| formula | space group | system | experiment | method | remark | result |
|---|---|---|---|---|---|---|
| Sc2O2S | P63/mmc | neutral O vacancy, 30-atom cell | - | optB88-vdW | - | computed widest gap near the Fermi level 1.370 eV; computed gap between filled and empty levels 0.611 eV |
| wurtzite gallium nitride | P6<sub>3</sub>mc, No. 186 | - | band gap 3.5 eV (wurtzite, 300 K) | HSE06@PBE | - | computed widest gap near the Fermi level 2.925 eV; computed gap between filled and empty levels 2.925 eV |
| trigonal Zn<sub>3</sub>S<sub>2</sub>Se | P3m1, No. 156 | Cd incorporated on the Zn sublattice (Cd<sub>Zn</sub>) (site 6 of 6), substitution level 1/18 | - | LDA | - | computed widest gap near the Fermi level 1.158 eV; computed gap between filled and empty levels 1.158 eV |
| hexagonal In<sub>2</sub>GaAlO<sub>6</sub> | P-6m2, No. 187 | - | - | PBE | - | computed widest gap near the Fermi level 1.896 eV; computed gap between filled and empty levels 1.896 eV |
| trigonal InGaSe<sub>2</sub> | P-3m1, No. 164 | -1.2% biaxial strain in the (0001) plane | - | PBE+D3(BJ) | - | computed widest gap near the Fermi level 0.708 eV; computed gap between filled and empty levels 0.708 eV |
| monoclinic CdZn<sub>3</sub>O<sub>4</sub> | Cm, No. 8 | - | CdZn3O4 (alloy, P63mc): band gap 2.46 eV (film, near-band-edge luminescence) | HSE06+D4 | - | computed widest gap near the Fermi level 1.891 eV; computed gap between filled and empty levels 1.891 eV |
| monoclinic Sn<sub>3</sub>Ge<sub>2</sub>SiN<sub>8</sub> | Pm, No. 6 | - | - | PBE | - | computed widest gap near the Fermi level 0.857 eV; computed gap between filled and empty levels 0.857 eV |
| triclinic GaAlO<sub>3</sub> | P1, No. 1 | neutral O monovacancy (V<sub>O</sub>) (site 5 of 6), 30-atom simulation cell | GaAlO3 (alloy, R-3c): band gap 6.45 eV (film, XPS energy-loss onset) | HSE06@PBE | - | computed widest gap near the Fermi level 3.854 eV; computed gap between filled and empty levels 3.854 eV |
| 2H-molybdenum disulfide | - | +2% biaxial strain in the (0001) plane | - | PBE0 | - | computed widest gap near the Fermi level 1.877 eV; computed gap between filled and empty levels 1.877 eV |
| rhombohedral boron subphosphide (B<sub>6</sub>P) | R-3m, No. 166 | Se incorporated on the P sublattice (Se<sub>P</sub>), substitution level 1/4 | undoped B6P (R-3m): band gap 3.3 eV (300 K, indirect) | PBEsol+D3(BJ) | - | computed widest gap near the Fermi level 1.689 eV; computed gap between filled and empty levels 0.000 eV |
| rhombohedral Sc<sub>3</sub>In<sub>2</sub>N<sub>5</sub> | R-3m, No. 166 | - | - | PBE | - | computed widest gap near the Fermi level 0.672 eV; computed gap between filled and empty levels 0.672 eV |
| rutile GeO2 | P42/mnm | Fe substituting for Ge, 25% Fe | undoped GeO2 (rutile, P42/mnm): band gap 4.68 eV | HSE06 | - | computed widest gap near the Fermi level 1.806 eV; computed gap between filled and empty levels 1.806 eV; net spin moment of the cell 2 μB; largest spin moment on one atom 1.757 μB |
| ScGa2AlO6 | R3 | neutral Ga-on-Al antisite, 40-atom cell | - | PBE | - | computed widest gap near the Fermi level 3.675 eV; computed gap between filled and empty levels 3.675 eV |
| alpha-MgH2 | P42/mnm | - | - | PBEsol | - | computed widest gap near the Fermi level 3.474 eV; computed gap between filled and empty levels 3.474 eV |
| trigonal CdZn<sub>3</sub>S<sub>4</sub> | P3m1, No. 156 | Sb incorporated on the Cd sublattice (Sb<sub>Cd</sub>), substitution level 1/4 | Cd0.25Zn0.75S (alloy, P63mc): band gap 3.2 eV (film, optical absorption) | WC | doubtful: the moment doesn't fit the electron count, so bands are partly filled on this k-mesh | computed widest gap near the Fermi level 1.290 eV; computed gap between filled and empty levels 0.000 eV |
| CuP2 | P21/c | - | band gap 1.51 eV (optical absorption edge at room temperature) | LDA | - | computed widest gap near the Fermi level 0.730 eV; computed gap between filled and empty levels 0.730 eV |
| natrotantite (Na<sub>2</sub>Ta<sub>4</sub>O<sub>11</sub>) | - | - | band gap 4.1 eV (powder, UV-vis diffuse reflectance) | LDA | - | computed widest gap near the Fermi level 3.445 eV; computed gap between filled and empty levels 3.445 eV |
| hexagonal zinc telluride | P6<sub>3</sub>mc, No. 186 | - | ZnTe (P63mc): band gap 2.3 eV (nanostructure, micro-photoluminescence of single nanowires at room temperature) | PBE0@PBE | - | computed widest gap near the Fermi level 3.099 eV; computed gap between filled and empty levels 3.099 eV |
| trigonal Cd<sub>3</sub>S<sub>2</sub>Te | P3m1, No. 156 | (0001) biaxial strain ε<sub>∥</sub> = -3%, ordered-cell indexing | - | HSE06 | - | computed widest gap near the Fermi level 0.606 eV; computed gap between filled and empty levels 0.606 eV |
| monoclinic ScYSi<sub>2</sub>O<sub>7</sub> | C2, No. 5 | - | - | HSEsol | - | computed widest gap near the Fermi level 6.609 eV; computed gap between filled and empty levels 6.609 eV |
| tetragonal YBi<sub>2</sub>O<sub>4</sub>Br | P4/mmm, No. 123 | S incorporated on the Br sublattice (S<sub>Br</sub>), substitution level 1/4 | - | r2SCAN | - | computed widest gap near the Fermi level 1.349 eV; computed gap between filled and empty levels 0.000 eV |
| gamma-germanium nitride | - | - | - | HSE06 | - | computed widest gap near the Fermi level 3.237 eV; computed gap between filled and empty levels 3.237 eV |
| monoclinic InCu<sub>7</sub>O<sub>4</sub> | C2/m, No. 12 | neutral In-on-Cu antisite defect (In<sub>Cu</sub>) (site 2 of 4), 36-atom simulation cell | - | HSE06 | - | computed widest gap near the Fermi level 0.765 eV; computed gap between filled and empty levels 0.765 eV |
| trigonal CdZnO<sub>2</sub> | P3m1, No. 156 | - | - | LAK | - | computed widest gap near the Fermi level 0.445 eV; computed gap between filled and empty levels 0.445 eV |